First-principles data

| compound | symmetry | case | functional | remark | result | measured |
|---|---|---|---|---|---|---|
| monoclinic Ag4HgGe2S7 | Cc | - | DD-RSH-CAM with spin-orbit coupling | - | calculated DD-RSH-CAM direct–fundamental gap difference E_g,dir − E_g 0.07 eV | - |
| tetragonal Zr8N5 | P-4m2 | dilute-limit La incorporation | r²SCAN | - | solution energy of La 1.45 eV; solution enthalpy ΔH_sol of La at the solid solubility limit 1.45 eV; La solute misfit volume ΔV 10.3 Å3 | - |
| normal spinel CoGa2O4 | - | - | r2SCAN+U | - | minimum anti-site pair energy 0.34 eV | - |
| (11-2) monoclinic Hf4NiGe4 surface | C2/m | spin polarization neglected | GGA-PBEsol | - | γ_surf 1.63 J/m2 | - |
| B1 CaO | - | spin polarization neglected | r2SCAN+U+rVV10 | - | E_form -3.31 eV per atom | CaO (Fm-3m): formation enthalpy = -634.29 kJ/mol (298 K) |
| trigonal ScHf2N3 | P-3m1 | - | GGA-PBEsol | - | E_form -2.00 eV per atom | - |
| Mg2Zr | I4/mmm | - | r²SCAN | - | bulk elastic modulus 57 GPa | - |
| tetragonal Cr2Rh3 | I4/mmm | neutral Cr-site vacancy | r²SCAN | - | total magnetic moment change ΔM upon vacancy formation 1.88 μ_B | - |
| cubic NaSbF6 | Fm-3m | - | r2SCAN+rVV10 | - | volume 17.6 Å3/atom | volume = 17.13 Å³/atom (diffraction) |
| (110) cubic Mn2VGe surface | Fm-3m | - | RPBE | relaxed again to a volume 12% smaller than its try's | DFT (RPBE) adsorption energy for H* -0.78 eV | - |
| triclinic Li3Mn4Fe2O12 | P-1 | - | r²SCAN | - | total magnetic moment per atom 0.14 μB/atom | - |
| Sc2TlC | P63/mmc | (0001) surface | r²SCAN | - | γ_surf 1.33 J/m2 | - |
| sillenite-type Bi12GaO20 | - | - | r²SCAN | - | volume 15.7 Å3/atom | - |
| monoclinic ordered TiGe0.5Si0.5 | P21/m | - | r²SCAN | - | total magnetic moment per atom 0.00 μB/atom | - |
| Y11Ir4Tl9 | Cmmm | (110) surface | r²SCAN | - | γ_surf 0.94 J/m2 | - |
| monoclinic BaSr7Ta16O48 | Cm | - | r2SCANh | - | calculated fundamental gap including spin–orbit effects 4.64 eV; mass per unit volume 7.70 g/cm³; signed distance to the hull of all other phases (positive above) 4 meV atom⁻¹ | - |
| L21 Ru2MnSi | - | - | r²SCAN | - | bulk elastic modulus 258 GPa | - |
| Cu4Mo5O17 | P-1 | - | the study of doping limits (r2SCAN, against HSE06's band edges) | - | n-type doping limit below the CBM 0.692 eV | - |
| rhombohedral Li2ZrTeO6 | R3 | - | r²SCAN | - | E_form -2.32 eV per atom | - |
| cubic Tm3CdN | Pm-3m | - | r²SCAN | - | E_form -1.05 eV per atom | - |
| β-InSe | P63/mmc | - | DFT-LDA | - | volume 28.0 Å3/atom | - |
| orthorhombic SrIn2Te2Se2 | Cccm | - | r²SCAN | - | ion-clamped dielectric constant (r²SCAN) 6.95 | - |
| NaCo3O6 | C2/m | - | r²SCAN | - | E_form -1.35 eV per atom | - |
| ZrGe | Cmcm | (111) surface | r²SCAN | - | work function φ 4.12 eV | - |
| monoclinic Li2NiO3 | C2/m | - | r2SCAN+U+rVV10 | - | bulk elastic modulus 138 GPa | - |
| monoclinic Bi5S7 | C2/m | - | r2SCAN+rVV10 | - | bulk elastic modulus 44 GPa | - |
| tetragonal FePd3 | I4/mmm | - | r²SCAN | - | mass per unit volume 10.82 g/cm³; signed distance to the hull of all other phases (positive above) 6 meV atom⁻¹; atomisation energy per atom 4.39 eV per atom; electronic DOS g(E_F) 0.46 per eV per atom | - |
| (010) monoclinic SrPt4As6 surface | C2/c | - | r²SCAN | - | work function φ 4.56 eV | - |
| orthorhombic perovskite ScCrO3 | - | - | r2SCAN+U+rVV10 | - | largest atom-resolved magnetic moment 2.35 μ_B; saturation magnetization 0.00 T; min(E_non-FM) − E_FM -16 meV per magnetic atom | ordered moment = 2.7 μB (for Cr, 1.5 K, neutron powder diffraction) |
| (110) tetragonal NaAlTe2 surface | I-42d | - | the study of adsorption in HSE06+D4 (starting from r2SCAN's structures) | - | E_ads(H) from HSE06+D4 0.82 eV | - |
| orthorhombic Ho2Os2Al | Immm | - | r²SCAN | - | G 40 GPa; modulus of elasticity in tension 109 GPa | - |
| rhombohedral BaZr4S8 | R-3m | - | r²SCAN | - | E_form -1.96 eV per atom | - |